compound, symmetry, system, theory, remark, result, experiment
monoclinic InCu7O4, "P2/m, no. 10", -, SevenNet-0+D3(BJ) (machine-learned potential), doubtful: it relaxed to a cell whose proportions differ from the given one's by over 8%, volume 13 Å³ per atom, -
trigonal Ga2AlP2As, "P3m1, no. 156", -, AM05, -, calculated band gap 1.5 eV, -
orthorhombic Ba3ZrTi2O9, "Cmm2, no. 35", -0.8% isotropic strain within the (100) plane, PBEsol, -, longest distance from Ba to its first shell of neighbours 2.962 Å; strain normal to the (100) plane 0.472 %, -
rhombohedral ordered Mg0.5Zn0.5O, "R-3m, no. 166", "R-3m configuration, 25% heteroatomic pairs", PBE, -, lattice constant a 3.038 Å; lattice constant c 29.72 Å; density 5.106 g/cm³; mean distance to the nearest neighbour 2.137 Å, -
orthorhombic ordered Ge0.3Si0.7, "Imm2, no. 44", -, SevenNet-0 (machine-learned potential), -, volume 21 Å³ per atom, -
Ge4SSeTe2, Pm, -, rev-vdW-DF2, -, lattice constant a 4.556 Å; lattice constant b 3.991 Å; lattice constant c 11.15 Å; density 5.377 g/cm³; mean distance to the nearest neighbour 2.626 Å; β of the conventional cell 90.53 °, -
TlI, -, "two-dimensional (2D) nanosheet, in-plane ε_xx = ε_yy = +0.5%", PBEsol, without LO-TO splitting, highest zone-center phonon frequency 90 cm⁻¹, -
trigonal ordered GaSe0.75S0.25, "P3m1, no. 156", -2.4% isotropic strain within the (0001) plane, PBE+D3(BJ), -, strain normal to the (0001) plane 1.428 %, -
MgCdPb2O4, I4mm, -, r2SCAN+rVV10, -, hole mass (harmonic mean over directions) 1.103 m_e, -
SrEuAl8, Cmmm, -, PBE, -, lattice constant a 6.224 Å; lattice constant b 11.23 Å; lattice constant c 6.223 Å; density 3.477 g/cm³; mean distance to the nearest neighbour 2.773 Å; shortest distance from Eu to its first shell of neighbours 3.368 Å, -
wurtzite AlSb, "P63mc, no. 186", +0.75% isotropic strain within the (0001) plane, GW (G0W0 from LDA), -, calculated band gap 1.2 eV, "unstrained AlSb (phase not stated): band gap = 1.6 eV (indirect, approximate absorption edge, optical absorption)"
TiNbAl2, P4/mmm, -, BLYP, -, density of states within about 0.2 eV of the Fermi level 0.693 states/eV per atom, -
α-HFeO2, -, uniaxial [100] strain of +0.5%, PBE, -, lattice constant a 10.07 Å; lattice constant b 3.016 Å; lattice constant c 4.654 Å; density 4.173 g/cm³; mean distance to the nearest neighbour 1.435 Å; shortest distance from Fe to its first shell of neighbours 1.884 Å, "HFeO2 (Pnma): a = 9.956, b = 3.021, c = 4.608 Å (295 K, on the paper's own axes); unstrained HFeO2 (goethite, Pnma): density = 4.3 g/cm³ (specific gravity)"
monoclinic ordered AuCl0.25I0.75, "Cm, no. 8", under 0.5 GPa, mBJ, -, calculated smallest direct gap 2.438 eV, -
VSnS4, C2/m, -, PBE+D3(BJ), -, formation energy -0.6 eV per atom, -
Sc2AlN3, Immm, on the lattice of Sc2GaN3, PBEsol, -, hole mass (harmonic mean over directions) 0.403 m_e, -
rhombohedral La4Si3O12, "R-3, no. 148", -, MACE-MPA-0 (machine-learned potential), -, lowest optical phonon at the zone centre (negative if imaginary) -131.0 cm⁻¹, -
cubic BaZrO3, "Pm-3m, no. 221", in the BaTiO3 lattice, PBE, -, calculated band gap 3.4 eV, "unstrained BaZrO3 (cubic perovskite, Pm-3m): band gap = 5.3 eV"
tetragonal Sr2HfSnO6, "I4/m, no. 87", -, LDA, -, volume 13 Å³ per atom, -
WRe3STe7, Pm, -, r2SCAN+rVV10, -, formation energy -0.1 eV per atom, -
orthorhombic Mo3Fe3Ge2, "Pmmm, no. 47", -, PBE, -, formation energy 0.0 eV per atom, -
ordered MoS1.5Se0.5, -, "two-dimensional (2D) nanosheet, uniaxial Δa/a_0 = -0.75%, with a the shortest lattice vector", GFN1-xTB (tight binding), -, mean electron effective mass 0.55 electron masses, -
cubic LaPbAlNbO6, "F-43m, no. 216", +2% isotropic strain within the (111) plane, r2SCAN, -, volume 12 Å³ per atom, -
tetragonal Tl2SnPbI6, "P4/mmm, no. 123", -, rSCAN, doubtful: it includes the strain energy of another functional's geometry, formation energy -0.7 eV per atom, -